Calculated properties

Pt2MnTa [P4/mmm] by PBEsol+DMFT => highest long-lived on-site d-electron moment in the paramagnetic (PM) phase 2.098 Bohr magnetons, largest equal-time local magnetic moment of any d shell 2.746 Bohr magnetons
Co4FeMn3 [P4/mmm], neutral Mn_Fe defect, 32-atom supercell by r²SCAN+rVV10 => density of states within about 0.4 eV of the Fermi energy 0.689 states/eV per atom, spin polarization around the Fermi energy 57.96 %, total magnetic moment per cell 67.42 Bohr magnetons, largest atomic spin magnetic moment 3.149 Bohr magnetons
Ni2SrSi2N [I4/mmm], La_Sr defect, 1/5 substitution by SOGGA11 => density of states within about 0.4 eV of the Fermi energy 0.377 states/eV per atom
AgBa2 (10-10) [P-3m1], 8.2 Å slab by DFT (PBEsol) => density of states within about 0.2 eV of the Fermi energy 1.222 states/eV per atom
Ta4Mg5 [I4/mmm] by DFT (r2SCAN) => density of states within about 0.4 eV of the Fermi energy 0.529 states/eV per atom, polycrystalline shear modulus in the Voigt-Reuss-Hill approximation 53.72 GPa, Young's modulus (Voigt–Reuss–Hill average) 132.4 GPa, C11 112.7 GPa, C12 62.06 GPa, C13 64.13 GPa
Al2Te2BrI [Cm], Bi_Te defect (site 1 of 2), 1/12 substitution by HSE06+D3(BJ) => calculated widest band gap in the vicinity of the Fermi level 2.080 eV, calculated gap between the highest occupied and lowest unoccupied levels 0.000 eV
Zr2SSe3 [Pmn2_1], sheet, 2 ML by HSE06+D3 (remark: doubtful) => EA 5.04 eV
Sn2Ge5 [P-1], neutral Ge_Sn defect (next to 3 Ge and 1 Sn), in the tin-rich limit, using a cell of 28 atoms by DFT (r2SCAN) => defect formation energy -0.12 eV
In2Ba3P4 [C2/c], Si_P defect (site 1 of 2), 1/16 substitution by PET-OMat-S (machine-learned potential) => ΔE_sub 1.82 eV
chalcopyrite MgSiP2 [I-42d], Sc_Mg defect, 1/16 substitution by DD-r²SCANH (remark: doubtful: the k-mesh, or the interpolation on it, may be too coarse) => calculated widest band gap in the vicinity of the Fermi level 1.723 eV, largest atomic spin magnetic moment 0.036 Bohr magnetons; vs experiment: undoped MgSiP2 (I-42d): band gap 2.2 eV
CrB-type YGe (100) [Cmcm], 8.5 Å slab by DFT (PBEsol) => E_surf 1.70 J m-2
tetragonal GeS2 [I-42d], neutral Ge_i defect, in the germanium-rich limit, using a cell of 30 atoms by PET-OMat-S (machine-learned potential) => defect formation energy 1.26 eV
TaHfS2Te2 [P3m1], neutral Hf_Ta defect, 24-site supercell, all Δμ = 0 relative to the elemental phases by HSE06+D3(BJ) (remark: doubtful: it includes the strain energy of another functional's geometry) => defect formation energy -2.04 eV
CuGe3As4 [Pmn2_1] by DFT (PBEsol) => ΔH_f 0.04 eV atom⁻¹
Al2Cu9Y3 [C2/m], neutral Vac_Y defect (18-fold site), 28-site supercell, all Δμ = 0 relative to the elemental phases by PET-MAD-S 1.6 (machine-learned potential) => defect formation energy 3.60 eV
V3C (100) [Pnma], 8.2 Å slab by DFT (r2SCAN) => nearest-neighbor distance averaged over all atoms 2.100 angstrom, distance between the top and bottom atomic planes of the slab 7.276 angstrom, shortest interatomic distance d_min 2.046 angstrom